Simulation summary

compound  space group  case  experiment  functional  remark  result
SiO2  C2/m  -  volume 19.54 Å³/atom (240 K, diffraction)  r²SCAN  -  volume 18.9 Å³ per atom
Sr2AgSc2Ge2VO12  I4_1/acd  -  -  GGA-PBEsol  -  volume 12.9 Å³ per atom
Cu(BF4)F  P2_1/c  -  -  r²SCAN  without LO-TO splitting  highest zone-center phonon frequency 1187 cm⁻¹
Mo2Si5  I4/mmm  -  -  GGA-PBEsol  -  volume 13.3 Å³ per atom
CaTh2O5  P2_1/c  -  -  r2SCAN with independent particles and HSE06's gap, at 589 nm  -  birefringence at 589 nm, if that lies below the direct gap 0.037; refractive index at 589 nm, if that lies below the direct gap 2.04
Zr7NbW  R3  (0001)-oriented surface  -  r²SCAN  -  surface energy 1.80 J/m²
RhPdP  F-43m  (1 0 0)-oriented surface  -  GGA-PBEsol  -  surface energy 1.43 J/m²
CoAl(BO3)2  R32  -  -  r²SCAN  -  formation energy -2.42 eV per atom
HgCd2Zn2  R-3m  -  -  G0W0 from r2SCAN  -  lifetime of electrons at 2 eV by G0W0 13.7 fs; inelastic mean free path of electrons at 2 eV by G0W0 19.7 nm; inelastic mean free path of electrons at 5 eV by G0W0 4.5 nm; lifetime of holes at 2 eV by G0W0 12.4 fs; inelastic mean free path of holes at 2 eV by G0W0 16.2 nm
Sr8Au3Si12  Cmm2  -  -  r²SCAN  -  net magnetic moment 0.00 μB per atom
Zn2AsI  I-42d  -  -  r2SCAN+rVV10  -  net magnetic moment 0.00 μB per atom
Zn3BeTe4  P-43m  temperature: 300  -  Boltzmann equation in r2SCAN  -  mean lattice thermal conductivity in r2SCAN at 300 K 15.4 W/(m K); lattice thermal conductivity in its worst direction at 300 K by the Boltzmann equation in r2SCAN 15.35 W/(m K); ratio of the best direction's lattice thermal conductivity to the worst's at 300 K by the Boltzmann equation in r2SCAN 1.00; mean width of the phonons, as a share of their frequency, at 300 K by the Boltzmann equation in r2SCAN 0.65 %; share of the lattice thermal conductivity that is tunnelling between modes at 300 K by the Boltzmann equation in r2SCAN 0.87 %